Simulation summary

| Compound | Space group | Case | Functional | Remark | Net moment [μB/atom] | experiment |
|---|---|---|---|---|---|---|
| MgV2P2O10 | C2/m, No. 12 | +2% axial strain along [010] at fixed cross-section | DFT-r2SCAN | - | 0.13 | - |
| Co7Cu | Fm-3m, No. 225 | at the lattice parameters of Pd7Cu | LDA (VWN) | - | 1.57 | - |
| Mn3Pt7 | C2/m, No. 12 | in the ferromagnetic phase | DFT-r2SCAN | - | 1.35 | - |
| Co4Au | I4/m | spins ferromagnetic | DFT-r2SCAN | - | 1.51 | - |
| MnFe2PdNi2 | P4mm, No. 99 | - | DFT-HSE06 | doubtful: it relaxed to a cell whose proportions differ from the given one's by over 8% | 2.20 | - |
| KAgCrO3 | Cmcm, No. 63 | - | PBE+U | - | 0.00 | - |
| Mn2Fe5Ni | P4mm, No. 99 | - | MGGAC | - | 2.37 | - |
| D019 Fe3Ga | P63/mmc, No. 194 | - | PBEsol+SOC | - | 1.59 | - |
| VFeCoGe | P4mm, No. 99 | - | TM | - | 0.52 | VFeCoGe (alloy, Im-3m): saturation moment per atom 0.4481 μB (100 K, magnetization isotherm to 3 T) |
| CoRhPtNi | Pmmm, No. 47 | - | DFT-PBEsol | - | 0.94 | - |
| Hf5MoCo4 | P4/mmm | +1.5% shear strain between [100] and [001] | r2SCAN+rVV10 | - | 0.33 | - |
| NpSi3 | P4/mmm, No. 123 | +1.6% equibiaxial strain in (001) | DFT-r2SCAN | - | 0.00 | - |